DFT results

According to r2SCAN meta-GGA, In2Ga2Te3S (Fmm2) has a mean atomic volume of 29.4 Å^3/atom. At the MACE-MPA-0+D3(BJ) (machine-learned potential) level, Cd3ZnS2Te2 (P3m1) shows a mean atomic volume of 28.4 Å^3/atom. According to MACE-MPA-0 (machine-learned potential), Fe16IrAu (C2/m) has a mean atomic volume of 12.5 Å^3/atom. At the PET-OMat-S (machine-learned potential) level, PdNi2Ge2 (Pm) shows a mean atomic volume of 13.8 Å^3/atom. At the BEEF-vdW level, Co2FeNi (Pmm2) shows a mean atomic volume of 11.2 Å^3/atom. According to DFT (PBEsol), fluorite ceria has a mean atomic volume of 13.1 Å^3/atom. As measured, it has a volume of 13.19 Å³/atom (295 K, diffraction). At the HISS level, Zr3GeO8 (P-43m) shows a mean atomic volume of 10.6 Å^3/atom. In the lab, Zr3GeO8 (I-42m) shows a volume of 10.91 Å³/atom (diffraction). At the BEEF-vdW level, Sr2Cu2Zn (C2/m) shows a mean atomic volume of 25.7 Å^3/atom. At the HSE06 hybrid DFT level, RbLaSe2 (R-3m) shows a mean atomic volume of 34.3 Å^3/atom. Measurements on it find a volume of 33.60 Å³/atom (153 K, diffraction). At the r2SCAN+SOC level, TaCu2Al (P4mm) shows a mean atomic volume of 13.8 Å^3/atom. According to mBEEF, TbAg2Si2 (I4/mmm) has a mean atomic volume of 18.3 Å^3/atom. As measured, it has a volume of 18.29 Å³/atom (diffraction). According to r2SCAN meta-GGA, Li4Ba4Bi3Sb (I4mm) has a mean atomic volume of 32.3 Å^3/atom.